Calculated properties

SiO2 [I-42d] by r²SCAN -> density 2.99 g/cm³, energy relative to competing phases 94 meV atom⁻¹, crystal binding energy relative to isolated atoms 6.38 eV atom⁻¹; vs lab value: SiO2 (amorphous, fused silica): density = 2.21 g/cm³ (298 K); SiO2 (α): cohesive energy = 1851 kJ/mol (0 K, from formation enthalpies)
RbWSbO6 [Ima2, no. 46], temperature: 300 by r²SCAN -> lattice contribution to the c-axis thermal conductivity at 300 K from Boltzmann transport theory at the r2SCAN level 1.71 W/(m K)
MoO3 [R3] by HSE -> theoretical lowest direct bandgap 3.97 eV; vs lab value: MoO3 (orthorhombic alpha-MoO3, Pnma): smallest direct gap = 3.2 eV (nanostructure, diffuse reflectance spectroscopy)
LiZn2AlS4 [I-4, no. 82], bands: hse06, direction: fastest, kelvin: 300, field: 100, length: 50, height: 0.15 by ensemble Monte Carlo (on r2SCAN's valleys corrected by HSE06, with an input set by hand) (remark: with an input chosen by hand) -> electron mobility parallel to the electric field (Monte Carlo) 290 cm²/Vs
WMoTe4 [Cm], temperature: 600, bands: hse06, carriers: holes, doping: 19 by strained cells' levels (r2SCAN, without spin-orbit coupling) -> hole deformation potential 1.4 eV
Si2Te3 [P6122] by strained cells' levels (r2SCAN, without spin-orbit coupling) -> deformation potential Ξ of the conduction band 2.3 eV
Sc5SiSe4 [I4/m, no. 87] by r2SCAN with the coupling to phonons -> Sommerfeld coefficient γ (r2SCAN, SOC-corrected where applicable) 15.66 mJ/(mol K²)
Zr3Ta2O11 [C2, no. 5] by HSE -> theoretical E_g 4.36 eV